lithium lanthanum oxide (LiLaO₂) (P4/nmm, no. 129) / r2SCAN / ρ: 5.62 g/cc / energy above the lowest-energy combination of other phases: 230 meV/atom / energy of cohesion: 5.61 eV atom⁻¹
sodium lithium chromium oxide (NaLi₃CrO₅) (P1̄, no. 2) / r2SCAN / electronic contribution to the dielectric constant from r2SCAN: 4.10
magnesium zirconium hydride (MgZr₂H₆) (P3̄m1, no. 164) / r2SCAN / volume: 9.0 A^3/atom
ErGaO3 (Pnma) / PBE / volume: 11.2 A^3/atom
barium yttrium silver telluride (BaYAgTe₃) (Cmcm, no. 63) / r2SCAN+rVV10 / energy above the lowest-energy combination of other phases: -32 meV/atom
cesium lanthanum copper telluride (CsLaCuTe₃) (Cmcm, no. 63) / r2SCAN+rVV10 / ρ: 5.45 g/cc / energy above the lowest-energy combination of other phases: 96 meV/atom / energy of cohesion: 3.89 eV atom⁻¹ / total density of states (TDOS) at EF: 0.88 per eV per atom
Li5Mg2Cd3P5 (I-4m2) / HSE06 / calculated band gap: 2.02 eV
GaTa₄Te₄S₄ (F4̄3m, no. 216) / PBE / largest atomic magnetic moment: 0.08 μB / μ_0M_s: 0.02 T / magnitude of the spin polarisation P at the Fermi energy: 45 % / FM stabilisation energy against the most favourable competing order: 0.0 meV per magnetic atom
Mn2CoAl (F-43m) / r2SCAN / ρ: 6.54 g/cc / energy of cohesion: 3.98 eV atom⁻¹ / total density of states (TDOS) at EF: 0.22 per eV per atom
Ba2SbBSe5 (C2), gap: HSE06, wavelength: 589, thickness: 500 / r2SCAN+rVV10 with independent particles and HSE06's gap, at 589 nm / refractive index n at 589 nm (below the direct band gap): 2.63 / double refraction at 589 nm (if that is longer than the direct-gap wavelength): 0.358
Na₂AlBO₄ (I4̄, no. 82) / r2SCAN / heat of formation: -2.58 eV atom⁻¹
CuZnPS4 (I-4) / r2SCAN / heat of formation: -0.52 eV atom⁻¹
sodium scandium selenide (NaScSe₂) (P3̄m1, no. 164) / r2SCAN / heat of formation: -1.82 eV atom⁻¹
copper cobalt tin sulfide (Cu₂Co₂SnS₅) (C2, no. 5) / a study of an altermagnet's splitting in HSE06 (with r2SCAN's k-mesh correction) / HSE06 mean altermagnetic band splitting: 0.056 eV
potassium mercury indium oxide (K₂HgIn₂O₅) (P1̄, no. 2) / HSE06 / calculated Eg^dir: 3.10 eV
sodium iron sulfide (Na₃Fe₂S₄) (Cmmm, no. 65) / PBEsol / heat of formation: -0.72 eV atom⁻¹
SrCl2·2H2O (C2/c) / r2SCAN+D3 / volume: 13.1 A^3/atom [experiment: volume = 13.23 Å³/atom (2 K, diffraction)]
Mg2BN2F (Imm2) / r2SCAN / ρ: 2.23 g/cc / energy of cohesion: 5.05 eV atom⁻¹
scandium cobalt antimonide (ScCo₂Sb) (Fm3̄m, no. 225) / PBE / volume: 15.0 A^3/atom
silver copper sulfide (Cmcm, no. 63) / r2SCAN+rVV10 / bulk modulus B: 54 GPa
TmAgF4 (P21/m) / HSE06 (remark: 4f levels left out) / calculated band gap: 4.54 eV
BiHgS₂Cl (P2₁/m, no. 11) / vdW-DF3-opt2 / total magnetic moment per atom: 0.00 μB/atom
magnesium vanadium molybdenum oxide (Mg₂VMoO₆) (R3, no. 146) / r2SCAN / volume: 10.3 A^3/atom
La3Au3As4 (I-43d) / r2SCAN+rVV10 / volume: 23.4 A^3/atom